Computed values

formula & symmetry & system & functional & remark & result & measured \\
\hline
SrCaCu4O6 & P21/m & - & GGA-PBEsol & - & θ_D from elastic constants 303.0 K & - \\
Ga4Al4Sb5As3 & P3m1 & -2.25% biaxial strain parallel to (11-20) & GGA-PBEsol & - & E(ε) − E(0) 10.16 meV atom⁻¹; avg. in-plane stress (+ = tension) -2.707 GPa & - \\
BaSrBi4O12 & C2/m & +0.8% biaxial strain parallel to (001) & r²SCAN & doubtful & hole effective mass (harmonic mean over directions) 4.230 m_e & - \\
Mn3Pt & Pm-3n & parallel spins & GGA-PBEsol & - & V/N 11.8 Å3/atom & Mn3Pt (Pm-3m): volume = 14.08 Å³/atom (diffraction) \\
La2Li3AlGa4 & P-4m2 & - & SCAN & doubtful: it includes the strain energy of another functional's geometry & formation energy from the elements -0.49 eV/atom & - \\
TiTaCo5Pt & Pmm2 & - & EAM (force field) & - & K_0 196 GPa & - \\
FeS2I & C2/m & +3% biaxial strain parallel to (001) & GGA-PBEsol & - & a 6.194 angstrom; lattice constant b 3.581 angstrom; lattice parameter c 7.584 angstrom; density ρ 5.067 g/cc; average nearest-neighbor distance 2.383 angstrom; d_min(Fe–first shell) 2.294 angstrom & - \\
Zr4N2O5 & I4cm & -1% biaxial strain in the (110) plane & rev-vdW-DF2 & - & calculated E_g^dir 2.467 eV & - \\
Ta3Ru3Pd2 & Pmmm & -1.5% biaxial strain in the (100) plane & MS-PBEl & - & density of states within about 0.2 eV of the Fermi energy 0.701 states/eV per atom & - \\
Li2SiF6 & P321 & same cell size and shape as Li2GeF6 & GW (G0W0@r²SCAN) & - & calculated bandgap energy 13.05 eV & - \\
ErCoC & P42/mmc & +0.8% strain applied along the [100] axis & HSE & - & calculated bandgap energy 0.00 eV & - \\
Mn2NiPdAl4 & Pmmm & ε_biax = +4.5% in the (001) plane, all other strains zero & PBEsol+DMFT & - & calculated bandgap energy 0.00 eV & - \\
Au4Ni & I4/mmm & - & MACE-MPA-0 (machine-learned potential) & - & Voigt–Reuss–Hill shear modulus 26.20 GPa; polycrystalline Young's modulus (Hill) 73.98 GPa; elastic tensor component C11 178.5 GPa; elastic tensor component C12 115.3 GPa; elastic tensor component C13 131.0 GPa; elastic tensor component C33 147.5 GPa & - \\
Sc2Au & I4/mmm & - & MS1 & - & formation energy from the elements -0.60 eV/atom & - \\
CaSn2S3 & P-3m1 & - & SevenNet-0 (machine-learned potential) & - & lowest optical-branch frequency at the BZ center (negative for an imaginary mode) -67.13 1/cm & - \\
C2Sb2O6S2 & C2/c & pressurized to 6 GPa & optB88-vdW & doubtful & CBM effective mass 1.16 m_e & - \\
Hf4CoP & P4/mcc & - & GGA-PBEsol & - & formation energy from the elements -0.67 eV/atom & - \\
KBa2O6I & Fm-3m & - & HSE & - & V/N 16.1 Å3/atom & - \\
Hf3ZrCN2 & R3m & - & PET-OMAD-S (machine-learned potential) & - & Voigt–Reuss–Hill shear modulus 103.5 GPa; polycrystalline Young's modulus (Hill) 261.8 GPa; elastic tensor component C11 351.3 GPa; elastic tensor component C12 108.5 GPa; elastic tensor component C13 101.0 GPa; elastic tensor component C33 349.2 GPa & - \\
Sc6SnTe4S & C2/m & on the lattice of Sc6GeTe4S & r²SCAN & - & density of states within about 0.4 eV of the Fermi energy 0.523 states/eV per atom & - \\
Sc2OsPd & P4/mmm & - & r²SCAN & - & elastic tensor component C33 213.9 GPa; elastic tensor component C44 59.42 GPa; Poisson's ratio (Hill) 0.302; longitudinal sound speed in the polycrystalline material 4.960 km s⁻¹; S-wave velocity of the polycrystalline material 2.641 km s⁻¹; θ_D from elastic constants 341.2 K & - \\
Zn2LaAuTe4 & P2/m & pressurized to 4 GPa & r²SCAN & doubtful: the cells may differ in a second way, such as a distortion that only some of them made, so their differences needn't come from the stated change & a 6.851 angstrom; lattice constant b 4.156 angstrom; lattice parameter c 7.553 angstrom; density ρ 7.798 g/cc; average nearest-neighbor distance 2.728 angstrom; d_min(Zn–first shell) 2.647 angstrom & - \\
As5P3 & P1 & P1 ordering, 58% unlike pairs & rVV10 & - & V/N 23.1 Å3/atom & - \\
PdRu7Ge4 & P-3m1 & - & GGA-PBEsol & - & density of states within about 0.4 eV of the Fermi energy 0.751 states/eV per atom; spin polarization near the Fermi level -14.69 %; maximum local spin moment 0.857 μ_B & - \\